Simulation summary

We ran PBE on a (11-20)-oriented rhombohedral InBP<sub>2</sub> surface [R3m, rhombohedral] (3.7 Å thick film) and found that its E<sub>vac</sub> − E<sub>VBM</sub> is 5.36 eV.
We ran LDA on the (10-10) surface of wurtzite CdTe [P63mc] (11.9 Å film) and found that its E<sub>vac</sub> − E<sub>VBM</sub> is 5.46 eV. In the lab, CdTe (F-43m) shows an ionisation energy of 5.7 eV.
We ran PBEsol on neutral S on the Cu site (SCu) (next to 2 O) in tetragonal Cu<sub>8</sub>O<sub>3</sub>S [P-42m, tetragonal] (24-atom supercell) and found that its net μ<sub>spin</sub> per cell is 0.970 μ_B and its maximum local spin moment is 0.141 μ_B.
We ran LDA on a (0001)-oriented α-boron surface (4.2 Å thick film) (remark: doubtful: it includes the strain energy of another functional's geometry) and found that its surface formation energy is 4.11 J m-2.
We ran LDA on Cl replacing Se (ClSe) (site 2 of 6) in monoclinic MgCd<sub>4</sub>ZnSe<sub>6</sub> [Pm, monoclinic] (1 out of 12) and found that its a-axis lattice constant is 7.286 Å, its lattice constant b is 4.196 Å, its c-axis lattice parameter is 10.32 Å, its mean distance between the dopant and its 4 nearest neighbours is 2.697 Å and its relative change in volume per atom is 1.155 %.
When trigonal ordered Ge<sub>0.75</sub>Si<sub>0.25</sub> [P3m1, trigonal] is calculated with PET-OMat-S (machine-learned potential), the average volume per atom is 22.9 Å3/atom.
We ran LDA on a (001)-oriented orthorhombic Ta<sub>2</sub>NbSi<sub>6</sub> surface [C222, orthorhombic] (19.7 Å thick film) and found that its workfunction is 4.43 eV.
When a neutral Ga vacancy (next to 1 Ga and 3 Se) in In2Ga2SSe3 [P3m1] (32-atom cell, from the pure elements) is calculated with SevenNet-l3i5+D3(BJ) (machine-learned potential), the ΔE<sub>f</sub> is 2.51 eV.
We ran HSE06 on neutral Cu on the Ag site (CuAg) in trigonal AgCuI<sub>2</sub> [P3m1, trigonal] (36-atom supercell) and found that its theoretical width of the largest electronic gap close to E<sub>F</sub> is 2.532 eV and its theoretical occupied-unoccupied gap is 2.532 eV.
We ran PBEsol on the (110) surface of Al2Cu [Pmmm] (8.7 Å film) and found that its density of electronic states g(E) within roughly 0.2 eV on either side of the Fermi level is 0.411 states/eV per atom.
We ran PBEsol on ZrSi2-type hafnium disilicide and found that its density of electronic states g(E) within roughly 0.4 eV on either side of the Fermi level is 0.246 states/eV per atom.
We ran PET-OMAD-S (machine-learned potential) on B2 cesium bromide and found that its longitudinal sound velocity v<sub>l</sub> (polycrystalline) is 2.434 km s⁻¹, its polycrystalline shear wave velocity is 1.398 km s⁻¹ and its Debye characteristic temperature from elastic data is 137.4 K. When it is measured, the longitudinal speed of sound is 2.464 km/s (CsCl structure, polycrystal, derived from elastic constants and density, VRH average), the transverse speed of sound is 1.413 km/s (CsCl type, single crystal, 286 K, Hill average of single-crystal constants, ultrasonic pulse) and the Debye temperature is 125 K.
We ran PBEsol+D3(BJ)-ATM on a (110)-oriented chalcopyrite silver indium selenide surface [I-42d, tetragonal] (10.7 Å thick film) and found that its EA is 4.64 eV.
When rhombohedral nickel monoaluminide [R-3m, rhombohedral] is calculated with PBEsol, the heat of formation is -0.41 eV atom⁻¹. Measurements on NiAl (B2, Pm-3m) find a formation enthalpy of -120 kJ/mol.
When a (010)-oriented orthorhombic nickel monosilicide surface [Pmmn, orthorhombic] (11.5 Å thick film) is calculated with PBEsol, the density of electronic states g(E) within roughly 0.2 eV on either side of the Fermi level is 0.353 states/eV per atom.
When Pd3B [Pnma] is calculated with PBE, the density of electronic states g(E) within roughly 0.4 eV on either side of the Fermi level is 0.382 states/eV per atom.
When the (11-20) surface of MnTe [P63/mmc] (8.1 Å film) is calculated with SevenNet-0 (machine-learned potential), the surface formation energy is 0.43 J m-2.
We ran MACE-MPA-0 (machine-learned potential) on a (110)-oriented cubic Li<sub>3</sub>In surface [Fm-3m, cubic] (4.7 Å thick film) and found that its surface formation energy is 0.53 J m-2.
We ran optB88-vdW on a (110)-oriented monoclinic W<sub>2</sub>Cr<sub>5</sub> surface [C2/m, monoclinic] (12.0 Å thick film) (remark: doubtful) and found that its theoretical band gap is 0.00 eV.
When a (110)-oriented rock-salt titanium carbide surface (12.3 Å thick film) is calculated with WC, the density of electronic states g(E) within roughly 0.2 eV on either side of the Fermi level is 0.365 states/eV per atom.
We ran PBE on a (0001)-oriented hexagonal sodium bismuthide surface [P6<sub>3</sub>/mmc, hexagonal] (4.8 Å thick film) (remark: doubtful: it includes the strain energy of another functional's geometry) and found that its surface formation energy is 0.25 J m-2.
When rhombohedral indium monoselenide [R3m, rhombohedral] is calculated with HSE06@PBE, the theoretical band gap is 0.89 eV. As measured, it has a band gap of 1.26 eV (300 K, Photoluminescence).
We ran PET-OMAD-S (machine-learned potential) on Pd12Zr2GeSi3 [P-6] and found that its modulus of rigidity (Hill average) is 39.58 GPa, its E<sub>VRH</sub> is 110.7 GPa, its elastic stiffness constant C<sub>11</sub> is 243.8 GPa, its elastic stiffness constant C<sub>12</sub> is 172.8 GPa, its elastic stiffness constant C<sub>13</sub> is 154.3 GPa and its elastic stiffness constant C<sub>33</sub> is 203.4 GPa.
When neutral O in an interstitial position (O<sub>i</sub>) in rhombohedral Zr<sub>3</sub>PtS<sub>8</sub> [R-3m, rhombohedral] (24-atom cell, μ<sub>i</sub> = μ<sub>i</sub>(pure element)) is calculated with PBE, the ΔE<sub>f</sub> is 2.44 eV.